DFT results

Q: What does optB86b-vdW give for B32 LiAl?
A: The lattice constant a is 6.345 Å.
Experimentally, LiAl (Fd-3m) has a = 6.37 Å (δ, cubic).

Task: estimate the vdW-DF3-opt2 result for AlB2-type HoB2.
Answer: lattice constant a 3.266 Å and cell length c 3.815 Å
Measurements on it find a = 3.281 Å (AlB2 type).

Task: estimate the PBEsol result for monoclinic Na2CdGe2Se6 (Cc, no. 9).
Answer: lattice constant a 7.582 Å, lattice parameter b 13.247 Å, cell length c 12.075 Å and β angle 99.07 degrees

Q: What does r2SCAN give for MoPt2-type VPt2 (Immm)?
A: The lattice constant a is 2.731 Å and the lattice parameter b is 3.824 Å.
In the lab, it shows a = 2.73, b = 3.8, c = 8.323 Å (diffraction, on the paper's own axes).

Task: estimate the PBE result for tetragonal PdSe (P42/mbc, no. 135).
Answer: lattice constant a 11.770 Å and cell length c 7.118 Å
Measurements on it find a = 11.565, c = 6.998 Å.

Task: estimate the RPBE result for antifluorite Li2S (Fm-3m, no. 225).
Answer: lattice constant a 5.784 Å
As measured, it has a = 5.71 Å (fluorite, X-ray diffraction).

Q: What does r2SCAN give for hexagonal Ni2P?
A: The lattice constant a is 5.810 Å and the cell length c is 3.351 Å.
Measurements on it find a = 5.865, c = 3.387 Å (Guinier X-ray powder diffraction).

Task: estimate the optB86b-vdW result for orthorhombic Ba2In2Se5 (Pbca, no. 61).
Answer: lattice constant a 12.272 Å, lattice parameter b 13.653 Å and cell length c 13.165 Å
Experimentally, it has a = 12.225, b = 13.657, c = 13.182 Å (diffraction, on the paper's own axes).

Q: What does RPBE give for CuP2 (P21/c)?
A: The lattice constant a is 5.864 Å, the lattice parameter b is 4.877 Å, the cell length c is 7.623 Å and the β angle is 112.53 degrees.
In the lab, CuP2 (P21/c) shows a = 5.8, b = 4.806, c = 7.526 Å (X-ray diffraction, on the paper's own axes).

Q: What does vdW-DF-cx give for CrSi (P213)?
A: The lattice constant a is 4.563 Å.
As measured, CrSi (P213) has a = 4.62 Å (B20 (FeSi type)).

Task: estimate the PBEsol result for orthorhombic Ba4Ru3O10 (Cmce, no. 64).
Answer: lattice constant a 5.708 Å, lattice parameter b 13.175 Å and cell length c 12.967 Å
Experimentally, it has a = 5.767, b = 13.245, c = 13.064 Å (10 K, neutron powder diffraction, on the paper's own axes).

Q: What does PBE+D3 give for tetragonal Cu3SbSe4 (I-42m, no. 121)?
A: The lattice constant a is 5.646 Å and the cell length c is 11.216 Å.
Experiment gives Cu3SbSe4 (I-42m) a = 5.654, c = 11.256 Å (298 K).

Task: estimate the r²SCAN0 result for orthorhombic CsYHgSe3 (Cmcm, no. 63).
Answer: lattice constant a 4.263 Å, lattice parameter b 16.101 Å and cell length c 11.096 Å
When CsYHgSe3 (Cmcm) is measured, a = 4.223, b = 15.839, c = 10.997 Å (153 K, diffraction, on the paper's own axes).

Q: What does LDA give for LaNi (Cmcm)?
A: The lattice constant a is 3.744 Å, the lattice parameter b is 10.564 Å and the cell length c is 4.221 Å.
Measurements on it find a = 3.907, b = 10.81, c = 4.396 Å (on the paper's own axes).

Q: What does r²SCAN+rVV10 give for Ca4LaO(BO3)3 (Cm)?
A: The lattice constant a is 8.120 Å, the lattice parameter b is 15.989 Å, the cell length c is 3.615 Å and the β angle is 101.39 degrees.
In the lab, it shows a = 8.166, b = 16.076, c = 3.631 Å (295 K, powder XRD, on the paper's own axes).

Task: estimate the PBE result for tetragonal Cu2ZnSnS4 (I-4, no. 82).
Answer: lattice constant a 5.467 Å
When it is measured, a = 5.436, c = 10.835 Å (powder XRD).